{"compound": "B11 TiAg", "space_group": "P4/nmm", "system": "+1.6% strain along [110], no Poisson relaxation", "method": "r2SCAN", "density of states within about 0.2 eV of the Fermi level [states/eV per atom]": 0.400, "energy relative to the unstrained cell [meV/atom]": 2.030, "uniaxial stress, positive in tension [GPa]": 2.316}
{"compound": "AuAgPd2In2", "space_group": "P3m1", "method": "r2SCAN", "density of states within about 0.2 eV of the Fermi level [states/eV per atom]": 0.364}
{"compound": "L10 NiFe", "space_group": "P4/mmm", "method": "HSE06", "density of states within about 0.2 eV of the Fermi level [states/eV per atom]": 0.370, "spin polarisation near the Fermi level [%]": -48.31, "largest spin moment on one atom [μB]": 3.037, "observed": "Fe0.5Ni0.5 (alloy, Fm-3m): ordered moment = 2.54 μB (single crystal, for Fe, 300 K, disordered, neutron scattering)"}
{"compound": "Nb4Sn3", "space_group": "I4/mmm", "method": "PBEsol", "density of states within about 0.2 eV of the Fermi level [states/eV per atom]": 0.644}
{"compound": "VRu2Zn", "space_group": "Fm-3m", "method": "r2SCAN+SOC", "density of states within about 0.2 eV of the Fermi level [states/eV per atom]": 0.843}
{"compound": "VCoGe2", "space_group": "P4/nmm", "system": "-1% biaxial strain in the (001) plane", "method": "HISS", "density of states within about 0.2 eV of the Fermi level [states/eV per atom]": 0.276}
{"compound": "MnFe4Al3", "space_group": "P4/mmm", "system": "+1% axial strain in the [001] direction", "method": "HISS", "remark": "doubtful: it relaxed to a cell whose proportions differ from the given one's by over 8%", "density of states within about 0.2 eV of the Fermi level [states/eV per atom]": 0.204, "spin polarisation near the Fermi level [%]": -5.88, "largest spin moment on one atom [μB]": 4.207, "energy relative to the unstrained cell [meV/atom]": 21.89, "uniaxial stress, positive in tension [GPa]": 8.466}
{"compound": "C15 ZrFe2", "space_group": "Fd-3m", "system": "ε_biax = -1.5% in the (001) plane", "method": "r2SCAN", "density of states within about 0.2 eV of the Fermi level [states/eV per atom]": 0.535, "spin polarisation near the Fermi level [%]": -2.52, "largest spin moment on one atom [μB]": 2.207, "observed": "ZrFe2 (Fd-3m): ordered moment = 2.11 μB (for Fe, leaving out a diffuse negative magnetisation, at 4.2 K, by polarised neutron diffraction, on a single crystal)"}